First-principles data

Bi₆PuO₁₂ in P1̄, no. 2 by r2SCAN+U => volume per atom 16.2 A^3/atom
SrPdAs₂ in Cmcm, no. 63 by r2SCAN meta-GGA => volume per atom 22.1 A^3/atom
CaVGe₃ in P6₃/mmc, no. 194 by r2SCAN meta-GGA => volume per atom 18.7 A^3/atom
C₁₈H₁₂F₄I₂N₂ in P1̄, no. 2 by r2SCAN+rVV10 => volume per atom 11.5 A^3/atom; vs expt.: volume = 12.50 Å³/atom (296 K, diffraction)